PET-MAD-S 1.6 (machine-learned potential) run on CuPt-ordered InGaAs2 finished: mean atomic volume = 25.7 Å³/atom
vdW-DF2 run on Ti5Se6 (space group R-3m) finished: mean atomic volume = 21.5 Å³/atom
PET-OMat-S (machine-learned potential) run on PbCaFeN2 (space group C2/m) finished: mean atomic volume = 16.7 Å³/atom
r2SCAN run on Ga5P3As2 (space group C2, no. 5), -2% biaxial strain in the (010) plane finished: mean atomic volume = 20.7 Å³/atom
SCAN run on Li2CuCl3 (space group I4/mmm) finished: mean atomic volume = 16.6 Å³/atom
MACE-MPA-0 (machine-learned potential) run on CsRbIrCl4Br2 (space group I-4m2, no. 119), +2.4% biaxial strain in the (001) plane finished: mean atomic volume = 34.1 Å³/atom
MACE-MPA-0 (machine-learned potential) run on hafnium tantalum nickel silicide (HfTa2NiSi4) (space group Pmm2, no. 25), at 3 GPa finished: mean atomic volume = 14.8 Å³/atom
SG4 run on ZnAl4As4S (space group R3m, no. 160) finished: mean atomic volume = 22.1 Å³/atom
PBEsol run on yttrium phosphide (Y3P2) (space group R-3m, no. 166) finished: mean atomic volume = 25.3 Å³/atom
AM05 run on δ-AuSn (space group P6_3/mmc, no. 194), +1.5% uniaxial strain along [0001] finished: mean atomic volume = 22.9 Å³/atom; vs experiment: unstrained AuSn (P63/mmc): volume 22.35 Å³/atom (diffraction)
PBEsol run on Ta-Nb-Pd compound TaNbPd3 (space group P4mm, no. 99) finished: mean atomic volume = 15.8 Å³/atom
r2SCAN run on La2IrO5 (space group I4/m), +1.6% biaxial strain in the (100) plane finished: mean atomic volume = 15.1 Å³/atom
MACE-MPA-0 (machine-learned potential) run on hafnon (HfSiO4), +1% biaxial strain in the (001) plane finished: mean atomic volume = 11.2 Å³/atom; vs experiment: unstrained HfSiO4 (I41/amd): volume 10.73 Å³/atom (diffraction)
MACE-MPA-0 (machine-learned potential) run on Np-Sn compound NpSn3 (space group P4/mmm, no. 123) finished: mean atomic volume = 25.7 Å³/atom; vs experiment: NpSn3 (Pm-3m): volume 24.77 Å³/atom (diffraction)
SevenNet-l3i5 (machine-learned potential) run on zirconium molybdenum nickel germanide (ZrMoNi2Ge4) (space group P4mm, no. 99) (remark: doubtful: it relaxed to a cell whose proportions differ from the given one's by over 8%) finished: mean atomic volume = 15.3 Å³/atom
LDA run on CO2 phase III, at 4 GPa finished: mean atomic volume = 10.2 Å³/atom; vs experiment: CO2 (Pa-3) at ambient pressure: volume 14.82 Å³/atom (150 K, diffraction)
r2SCAN run on AgPt2CoAl4 (space group Cmmm) finished: mean atomic volume = 14.0 Å³/atom
PET-OMat-S (machine-learned potential) run on tin lead silicide (Sn5Pb4Si3) (space group P3m1, no. 156) finished: mean atomic volume = 34.4 Å³/atom
r2SCAN run on gallium aluminum arsenide (Ga2AlAs3) (space group Cmc2_1, no. 36), -0.5% uniaxial strain along [100] finished: mean atomic volume = 22.7 Å³/atom
PBEsol run on Li (space group Im-3m) finished: mean atomic volume = 20.1 Å³/atom; vs experiment: volume 21.63 Å³/atom (293 K, diffraction)
PET-OMAD-S+D3(BJ) (machine-learned potential) run on C2H5N3O3 (space group Cc, no. 9), at 1 GPa finished: mean atomic volume = 7.6 Å³/atom; vs experiment: C2H5N3O3 (Cc) at ambient pressure: volume 8.42 Å³/atom (77 K, diffraction)
r2SCAN run on Li-Ag-In compound Li2AgIn (space group F-43m, no. 216) finished: mean atomic volume = 17.4 Å³/atom; vs experiment: volume 17.74 Å³/atom (diffraction)
r2SCAN run on YZn2Tl (space group Cmcm) finished: mean atomic volume = 20.6 Å³/atom
r²SCAN+rVV10 run on magnesium titanium carbide (MgTi2C) (space group R3m, no. 160) finished: mean atomic volume = 15.4 Å³/atom
r2SCAN run on Al2Ge2O7 (space group C2/c) finished: mean atomic volume = 11.5 Å³/atom; vs experiment: volume 11.39 Å³/atom (diffraction)
PET-OMAD-S (machine-learned potential) run on molybdenum vanadium carbide (Mo2V2C3) (space group R3m, no. 160), at 8 GPa finished: mean atomic volume = 10.0 Å³/atom
PBEsol run on Ga4B3As7 (space group R3, no. 146) finished: mean atomic volume = 18.3 Å³/atom
rev-vdW-DF2 run on HfTaSe4 (space group P-3m1), +1.5% biaxial strain in the (0001) plane finished: mean atomic volume = 23.8 Å³/atom
MACE-MPA-0 (machine-learned potential) run on Ba-La-Fe-Co compound Ba3La6Fe2Co (space group P-31m, no. 162) finished: mean atomic volume = 36.7 Å³/atom
PET-MAD-S 1.6 (machine-learned potential) run on RaSrSTe (space group Cm, no. 8) finished: mean atomic volume = 36.6 Å³/atom
PBEsol run on Ni2AuZn (space group I4/mmm), -2.25% biaxial strain in the (001) plane finished: mean atomic volume = 12.5 Å³/atom
LDA run on tantalum carbide (TaC) (space group P6_3/mmc, no. 194) finished: mean atomic volume = 12.6 Å³/atom; vs experiment: TaC (Fm-3m): volume 11.04 Å³/atom (diffraction)